First-principles data

compound  symmetry  case  method  result  measured
orthorhombic intermetallic LaCuGa2  Cmcm  -  r2SCAN+rVV10  mean atomic volume 20.1 Å^3/atom  -
cubic Sc6Rh8Pt8Si7 (scandium rhodium platinum silicide)  Fm-3m  -  r2SCAN  E_form -1.10 eV per atom  -
γ-CuBr  F-43m  -  r2SCAN+D3  mean atomic volume 22.1 Å^3/atom  volume 23.03 Å³/atom (diffraction)
CePd6Bi  Fm-3m  -  PBEsol  log10 of the Kondo temperature TK in K 3.7; fraction of time with no 4f electrons on Ce within the Kondo model 44 %; mean hybridisation ⟨Δ_4f⟩ from −3 to 0 eV relative to EF 284 meV  -
A15 V3Ga  Pm-3n  -  PBE  mean atomic volume 13.7 Å^3/atom  -
tetragonal RbBrF4  I4/mcm  -  PBE0  E_form -1.64 eV per atom  -
cubic Na6PdI8 (sodium palladium iodide)  Fm-3m  -  r2SCAN+rVV10  theoretical minimum vertical gap between the valence and conduction bands 0.81 eV  -
tetragonal KLiTe (potassium lithium telluride)  P4/nmm  -  r2SCAN+rVV10  mean atomic volume 29.4 Å^3/atom  volume 30.12 Å³/atom (diffraction)
trigonal Sc3SeI7  P3m1  -  r2SCAN+rVV10  ρ_calc 4.73 g/cc; ΔE vs. competing phases 21 meV atom⁻¹; E_coh 3.82 eV per atom  -
orthorhombic VOF  Pna2_1  -  r2SCAN+rVV10  theoretical bandgap 0.16 eV  -
orthorhombic BeAlPTe  Pmn2_1  -  HSE06  theoretical bandgap 2.40 eV  -
MoO2Cl2·H2O  Pmn21  -  r2SCAN+rVV10  mean atomic volume 15.0 Å^3/atom  volume 15.51 Å³/atom (diffraction)
rhombohedral intermetallic CeIr3  R-3m  -  PBE  compression modulus 210 GPa  -
cubic intermetallic Co7Al  Fm-3m  -  r2SCAN  E_form -0.07 eV per atom  -
orthorhombic MnSnO4 (manganese tin oxide)  P2_12_12  -  r2SCAN+U  E_form -1.83 eV per atom  -
orthorhombic intermetallic Ba2Cd3Al  Pmc2_1  -  r2SCAN+rVV10  E_form -0.33 eV per atom  -
orthorhombic NiFeS (nickel iron sulfide)  Cmcm  -  r2SCAN+rVV10  maximum magnetic moment on an individual atom 2.97 μ_B; volume magnetization μ0M 0.00 T; abs(P(EF)) 0.0 %; energy by which FM order is favored over the best competing order -38.5 meV per magnetic atom  -
orthorhombic Al2SnO4 (aluminum tin oxide)  Ama2  -  HSE06  theoretical minimum vertical gap between the valence and conduction bands 4.68 eV  -
BaSiO3  R-3  -  r2SCAN  mean atomic volume 16.8 Å^3/atom  -
monoclinic Ag5Hg2Cl9 (silver mercury chloride)  C2/m  gap: HSE06, wavelength: 589, thickness: 500  r2SCAN with independent particles and HSE06's gap, at 589 nm  real part of the refractive index at 589 nm (provided the direct gap exceeds the photon energy) 2.06; Δn at 589 nm (for hν < direct Eg) 0.238  -
orthorhombic intermetallic UPd2Ga  Pnma  -  r2SCAN  magnetic moment 0.00 μB/atom  -
cubic Cs2CaYbCl6 (cesium calcium ytterbium chloride)  Fm-3m  -  r2SCAN+rVV10  mean atomic volume 30.9 Å^3/atom  -
orthorhombic TaW2B3 (tantalum tungsten boride)  Cmcm  non-spin-polarized  PBE  compression modulus 323 GPa  -
La2Pt2SiAs  P-3m1  -  r2SCAN  compression modulus 110 GPa  -